{"formula": "As2BGa", "sg": "P-4m2, #115", "case": "+1.2% biaxial strain in the (001) plane", "xc": "GGA-PBE", "energy relative to the unstrained cell [meV/atom]": 2.899, "mean in-plane stress, positive in tension [GPa]": 1.914}
{"formula": "O3-NaRhO2", "sg": "R-3m", "case": "-1.5% biaxial strain in the (0001) plane", "xc": "WC", "volume [Å³ per atom]": 10.7, "measured": "unstrained NaRhO2 (R-3m): volume = 10.75 Å³/atom (diffraction)"}
{"formula": "C2TaZr", "sg": "P-6m2, #187", "xc": "GGA-PBEsol", "density [g/cm³]": 10.09, "mean distance to the nearest neighbour [Å]": 2.284, "lattice constant a [Å]": 3.121, "lattice constant c [Å]": 5.781, "mean distance from the Zr site to its 6 nearest neighbours [Å]": 2.365}
{"formula": "GaHSnSr", "sg": "P3m1, #156", "xc": "HSE06@PBE", "calculated smallest direct gap [eV]": 1.255}
{"formula": "Heusler Ni2SnTi", "case": "at 6 GPa", "xc": "GGA-PBEsol", "calculated band gap [eV]": 0.00, "measured": "Ni2SnTi (Heusler, Fm-3m) at ambient pressure: band gap = 0 eV (a metal, no gap)"}
{"formula": "zinc-blende gallium monoarsenide", "sg": "F-43m, #216", "case": "+2.4% biaxial strain in the (001) plane", "xc": "GW (G0W0 from PBE)", "calculated band gap [eV]": 0.94, "measured": "unstrained GaAs (cubic, F-43m): band gap = 1.42 eV (direct)"}
{"formula": "VNb2CN2", "sg": "I4/mmm", "xc": "PET-MAD-S 1.6 (machine-learned potential)", "remark": "without LO-TO splitting", "highest zone-center phonon frequency [cm⁻¹]": 787}
{"formula": "matlockite-type ClFSr", "xc": "GGA-PBEsol", "lattice constant a [Å]": 4.092, "lattice constant c [Å]": 6.916, "density [g/cm³]": 4.075, "mean distance to the nearest neighbour [Å]": 2.669, "measured": "a = 4.11 Å (E0_1 type)"}
{"formula": "B3 zinc monoxide", "xc": "RPBE", "mean electron effective mass [electron masses]": 0.12, "measured": "ZnO (wurtzite, P63mc): electron mass = 0.27 m_e"}
{"formula": "HfWC", "sg": "P3m1", "xc": "PET-OMat-S (machine-learned potential)", "lowest optical phonon at the zone centre (negative if imaginary) [cm⁻¹]": 120.4}
{"formula": "CdMg3O4", "sg": "Pm-3m, #221", "xc": "PET-OMAD-S (machine-learned potential)", "shear modulus (Hill average) [GPa]": 88.65, "Young's modulus (Hill average) [GPa]": 222.9, "highest zone-centre vibration of the computed cell [cm⁻¹]": 558.6, "energy of mixing from CdO and MgO in the Fm-3m structure [meV/atom]": 116.6, "Poisson's ratio (Hill average)": 0.257, "longitudinal speed of sound in a polycrystal [km/s]": 7.463}
{"formula": "cubic rhenium(VI) oxide", "case": "at 5 GPa", "xc": "GGA-PBE", "density of states within about 0.2 eV of the Fermi level [states/eV per atom]": 0.211, "mean Fermi velocity [10⁵ m/s]": 8.922}
{"formula": "rock-salt sodium fluoride", "sg": "Fm-3m, #225", "case": "+1% uniaxial strain along [111]", "xc": "PBE+D3", "calculated band gap [eV]": 6.40, "measured": "unstrained NaF (Fm-3m): band gap = 11.5 eV"}
{"formula": "CsCl-type ruthenium monoaluminide", "xc": "r²SCAN", "electron-phonon coupling constant λ": 0.389, "electrons' mean free path at 300 K [nm]": 8.747}
{"formula": "AlBaGeH", "sg": "P3m1, #156", "case": "+1.6% uniaxial strain along [0001], other dimensions held", "xc": "GGA-PBEsol", "calculated smallest direct gap [eV]": 1.183}
{"formula": "AlIn2N4Sc", "sg": "I-4m2, #119", "xc": "PET-OMat-S (machine-learned potential)", "lowest optical phonon at the zone centre (negative if imaginary) [cm⁻¹]": -206.3}
{"formula": "CHfNNb", "sg": "P3m1, #156", "xc": "MACE-MPA-0 (machine-learned potential)", "shear modulus (Hill average) [GPa]": 154.7, "Young's modulus (Hill average) [GPa]": 389.5, "elastic constant C11 [GPa]": 521.9, "elastic constant C12 [GPa]": 180.8, "elastic constant C13 [GPa]": 136.8, "elastic constant C33 [GPa]": 479.2}
{"formula": "MgZnO2", "sg": "P-4m2", "xc": "GGA-PBE", "volume [Å³ per atom]": 12.3}
{"formula": "Al2Ta3Ti3", "sg": "R32, #155", "xc": "GGA-PBEsol", "lowest optical phonon at the zone centre (negative if imaginary) [cm⁻¹]": 74.88}
{"formula": "SnSi5", "sg": "I-4m2", "case": "+3% biaxial strain in the (001) plane", "xc": "r²SCAN", "strain normal to the (001) plane [%]": -2.307}
{"formula": "AgTi", "sg": "P4/nmm, #129", "case": "on the lattice of TiCd", "xc": "GGA-PBEsol", "resistivity at 300 K [μΩ cm]": 33.9}
{"formula": "Mo2Ti", "sg": "P-3m1, #164", "xc": "MACE-MPA-0 (machine-learned potential)", "bulk modulus [GPa]": 210}
{"formula": "CHfN2Ti2", "sg": "P3m1, #156", "xc": "PET-MAD-S 1.6 (machine-learned potential)", "formation energy [eV per atom]": -1.70}
{"formula": "zinc-blende aluminium arsenide", "sg": "F-43m, #216", "case": "-2% uniaxial strain along [111]", "xc": "PET-OMat-S (machine-learned potential)", "mean lattice thermal conductivity at 300 K [W/(m K)]": 73.24, "lattice thermal conductivity across the c axis at 300 K [W/(m K)]": 73.54, "lattice thermal conductivity along the c axis at 300 K [W/(m K)]": 72.64, "mean lattice thermal conductivity at 300 K with a single isotope of each element [W/(m K)]": 73.24, "measured": "unstrained AlAs (F-43m): thermal conductivity = 98 W/(m K) (300 K); unstrained AlAs (sphalerite, F-43m): thermal conductivity = 84 W/(m K) (300 K); unstrained AlAs (zincblende, F-43m): thermal conductivity = 0.91 W/(cm K) (300 K)"}
{"formula": "LaNi2P2", "sg": "I4/mmm, #139", "xc": "GGA-PBEsol", "formation energy [eV per atom]": -1.08}
{"formula": "NbAs (niobium monoarsenide)", "sg": "I41md, #109", "xc": "GGA-PBEsol", "bulk modulus [GPa]": 177, "measured": "bulk modulus = 180 GPa (tetragonal, high-pressure XRD)"}
{"formula": "fluorite-type Ga2Pt", "sg": "Fm-3m, #225", "xc": "PET-MAD-S 1.6 (machine-learned potential)", "longitudinal speed of sound in a polycrystal [km/s]": 3.386, "transverse speed of sound in a polycrystal [km/s]": 0.926, "elastic Debye temperature [K]": 121.0}
{"formula": "D022 niobium trialuminide", "sg": "I4/mmm, #139", "case": "+1% uniaxial strain along [110]", "xc": "WC", "density of states within about 0.2 eV of the Fermi level [states/eV per atom]": 0.133}
{"formula": "ScInN2", "sg": "R3m", "xc": "GGA-PBEsol", "shear modulus (Hill average) [GPa]": 45.87, "Young's modulus (Hill average) [GPa]": 124.2, "elastic constant C11 [GPa]": 229.7, "elastic constant C12 [GPa]": 113.5, "elastic constant C13 [GPa]": 90.30}
{"formula": "ClO3Rb", "sg": "R3m, #160", "xc": "r²SCAN", "elastic constant C33 [GPa]": 24.12, "elastic constant C44 [GPa]": 13.65, "Poisson's ratio (Hill average)": 0.260, "longitudinal speed of sound in a polycrystal [km/s]": 3.401, "transverse speed of sound in a polycrystal [km/s]": 1.938, "elastic Debye temperature [K]": 248.8}
{"formula": "CaN2Zn2", "sg": "P-3m1, #164", "xc": "revTPSS", "hole mass (harmonic mean over directions) [m_e]": 0.236}
{"formula": "Hf2ZrC3", "sg": "P-3m1", "xc": "GGA-PBEsol", "volume [Å³ per atom]": 12.4}